Computed values

Task: estimate the MACE-MPA-0 (machine-learned potential) result for monoclinic BeCd2ZnSe4 (beryllium cadmium zinc selenide) (space group Pm).
Answer: Voigt–Reuss–Hill shear modulus 19.81 GPa and Hill Young's modulus E_H 52.68 GPa

Task: estimate the PET-OMat-S (machine-learned potential) result for half-Heusler NbFeSb.
Answer: Voigt–Reuss–Hill shear modulus 88.30 GPa, Hill Young's modulus E_H 220.1 GPa, elastic tensor component C11 310.0 GPa, elastic tensor component C12 62.04 GPa, elastic tensor component C44 70.16 GPa and Voigt-Reuss-Hill Poisson ratio ν_VRH 0.246

Task: estimate the SevenNet-0+D3(BJ) (machine-learned potential) result for hexagonal ordered In0.5Ga0.5Se (space group P-6m2).
Answer: Voigt–Reuss–Hill shear modulus 14.17 GPa, Hill Young's modulus E_H 37.09 GPa, elastic tensor component C11 71.46 GPa, elastic tensor component C12 31.03 GPa, elastic tensor component C13 14.31 GPa and elastic tensor component C33 43.47 GPa

Task: estimate the rev-vdW-DF2 result for hexagonal ordered W0.5Mo0.5Te2 (space group P-6m2).
Answer: Voigt–Reuss–Hill shear modulus 32.13 GPa, Hill Young's modulus E_H 76.15 GPa, elastic tensor component C11 129.8 GPa, elastic tensor component C12 28.42 GPa and elastic tensor component C13 11.88 GPa

Experimentally, Al2O3 (phase not stated) has a Young's modulus of 380 GPa (whisker). Experimentally, Al2O3 (trigonal, R-3c) has a shear modulus of 163 GPa (polycrystal, 293 K).
Q: What does PBEsol give for Rh2O3(II)-type Al2O3?
A: The Voigt–Reuss–Hill shear modulus is 153.2 GPa and the Hill Young's modulus E_H is 379.6 GPa.

Task: estimate the MACE-MPA-0 (machine-learned potential) result for tetragonal Ba2AlTaO6 (barium aluminum tantalum oxide) (space group P4/mmm).
Answer: Voigt–Reuss–Hill shear modulus 96.43 GPa, Hill Young's modulus E_H 237.7 GPa, elastic tensor component C11 284.6 GPa, elastic tensor component C12 96.77 GPa, elastic tensor component C13 100.2 GPa and elastic tensor component C33 191.4 GPa

Q: What does SevenNet-l3i5 (machine-learned potential) give for monoclinic YInSi2O7 (space group C2)?
A: The Voigt–Reuss–Hill shear modulus is 57.38 GPa, the Hill Young's modulus E_H is 151.2 GPa, the Voigt-Reuss-Hill Poisson ratio ν_VRH is 0.318, the isotropic aggregate V_P is 7.016 km/s, the transverse elastic wave velocity in the polycrystal is 3.626 km/s and the Debye temperature from elastic constants is 515.8 K.

When MgB2 (P6/mmm) is measured, the shear modulus is 115.3 GPa (ceramic, resonant ultrasound spectroscopy) and the Young's modulus is 273.5 GPa (ceramic, resonant ultrasound spectroscopy).
Task: estimate the MACE-MPA-0 (machine-learned potential) result for AlB2-type MgB2 (space group P6/mmm).
Answer: Voigt–Reuss–Hill shear modulus 113.1 GPa, Hill Young's modulus E_H 274.7 GPa, elastic tensor component C11 395.9 GPa, elastic tensor component C12 90.70 GPa, elastic tensor component C13 39.48 GPa and elastic tensor component C33 326.9 GPa

When Ag (Fm-3m) is measured, the shear modulus is 28 GPa (fcc), the Young's modulus is 76 GPa (fcc), the C11 is 120 GPa (fcc, single crystal, 298 K), the C12 is 89.4 GPa (single crystal), the C44 is 44.8 GPa (single crystal, 293 K, ultrasonic) and the Poisson's ratio is 0.38 (fcc).
Task: estimate the SevenNet-l3i5 (machine-learned potential) result for 3C-Ag.
Answer: Voigt–Reuss–Hill shear modulus 21.60 GPa, Hill Young's modulus E_H 60.15 GPa, elastic tensor component C11 111.1 GPa, elastic tensor component C12 84.28 GPa, elastic tensor component C44 29.73 GPa and Voigt-Reuss-Hill Poisson ratio ν_VRH 0.393

Q: What does MACE-MPA-0 (machine-learned potential) give for cubic Rb2TaNbO6 (rubidium tantalum niobium oxide) (space group Fm-3m)?
A: The Voigt–Reuss–Hill shear modulus is 113.0 GPa, the Hill Young's modulus E_H is 277.0 GPa, the elastic tensor component C11 is 344.6 GPa, the elastic tensor component C12 is 80.79 GPa, the elastic tensor component C44 is 101.8 GPa and the Voigt-Reuss-Hill Poisson ratio ν_VRH is 0.226.

Task: estimate the PET-OMat-S+D3(BJ) (machine-learned potential) result for trigonal Ga3Al3As2PSb3 (space group P31c).
Answer: Voigt–Reuss–Hill shear modulus 31.93 GPa, Hill Young's modulus E_H 81.56 GPa, maximum zone-centre vibrational frequency of the computational cell 376.4 cm-1, energy measured from that of the P31m ordering with an unlike-pair fraction of 67% 1.046 meV/atom, Voigt-Reuss-Hill Poisson ratio ν_VRH 0.277 and Vickers hardness (empirical model) 4.821 GPa

Task: estimate the SevenNet-0 (machine-learned potential) result for HfZrW2Nb2 (space group Imm2).
Answer: Voigt–Reuss–Hill shear modulus 30.49 GPa and Hill Young's modulus E_H 86.38 GPa